yavapaiite-type BaGeP₂O₈ in No. 12 by CHGNet 0.3.0 (machine-learned potential) => volume 14 A^3/atom; vs measured: volume = 12.95 Å³/atom (293 K, diffraction)
Li₂GeS₃ in No. 9 by optB88-vdW => volume 21 A^3/atom
WMoIrPt in No. 25 by MACE-MPA-0 (machine-learned potential) => volume 15 A^3/atom
W₃Ge₂Si₄ in No. 42, +2.4% [010] uniaxial strain by SevenNet-l3i5 (machine-learned potential) => volume 14 A^3/atom
CuCd₄As₃ in No. 187, external pressure of 0.5 GPa by GGA-PBEsol => volume 21 A^3/atom
AgCu₃Ni₂Sn₂ in No. 38, biaxial ε∥ = -3%, (010) plane by GGA-PBE => volume 15 A^3/atom
ordered Ge₀.₂₅Si₀.₇₅O₂ in No. 143 by r²SCAN => volume 16 A^3/atom
La₂PtO₄ in No. 139 by GGA-PBE => volume 15 A^3/atom
PNbO₄ in No. 65 by SevenNet-0 (machine-learned potential) => volume 10 A^3/atom
Cd₂CrO₄ in No. 139, external pressure of 15 GPa by GGA-PBE => volume 11 A^3/atom
murashkoite (FeP), biaxial ε∥ = +3%, (010) plane by GGA-PBEsol => volume 11 A^3/atom; vs measured: unstrained FeP (Pnma): volume = 11.80 Å³/atom (diffraction)
Sc2OSeTe in R3m by GGA-PBEsol => volume 19 A^3/atom
Nb₃MoSi₈ in No. 10 by PET-OMAD-S (machine-learned potential) => volume 14 A^3/atom
Ru₂NiCu in No. 160 by PET-OMat-S (machine-learned potential) => volume 13 A^3/atom
TaNbS₅ in No. 107 by DFT-LDA => volume 33 A^3/atom
Sn2ZrTiO6 in Pmm2, +3% uniaxial strain along [010] by MACE-MPA-0 (machine-learned potential) => volume 15 A^3/atom
Ag3Zn in Pm-3m by GGA-PBE => volume 17 A^3/atom
TaNbP2 in P-6m2, at 3 GPa by WC => volume 16 A^3/atom
CuAlSn2O6 in R3 by rigid-ion Morse (force field) => volume 10 A^3/atom
rock-salt ZnO by PET-MAD-S 1.6 (machine-learned potential) => volume 10 A^3/atom; vs measured: ZnO (P63mc): volume = 11.90 Å³/atom (298 K, diffraction)
ordered CoNiSi₀.₇₅Ge₀.₂₅ in No. 6, +1% [010] uniaxial strain by GFN1-xTB (tight binding) => volume 11 A^3/atom
CsCuO in No. 63 by RPBE+D3 => volume 28 A^3/atom; vs measured: volume = 25.60 Å³/atom (diffraction)
W₄Mo₃ in No. 69, biaxial ε∥ = +1%, (001) plane by GGA-PBEsol => volume 16 A^3/atom
Zr₂NbRu₃Si₃ in No. 38 by GGA-PBEsol => volume 15 A^3/atom
ordered Hf₀.₅Zr₀.₅N in No. 123 by GGA-PBE => volume 12 A^3/atom
Heusler VMn2Al in Fm-3m by BLYP (remark: doubtful) => volume 13 A^3/atom
AuIn in No. 123, +2% [001] uniaxial strain by revPBE+D3(BJ) => volume 20 A^3/atom
NaFeHf₂O₆ in No. 38 by GGA-PBEsol (remark: not the ground state) => volume 13 A^3/atom
HfTaN₂ in No. 187 by GGA-PBE => volume 11 A^3/atom
Na2CrFeF6 in C2/m, -2% biaxial strain in the (001) plane by GGA-PBE => volume 12 A^3/atom
cubic perovskite CsCdF₃, +1.2% [001] uniaxial strain by GGA-PBE => volume 19 A^3/atom
HfO₂ in No. 141 by SevenNet-l3i5+D3(BJ) (machine-learned potential) => volume 30 A^3/atom; vs measured: HfO2 (P21/c): volume = 11.53 Å³/atom (diffraction)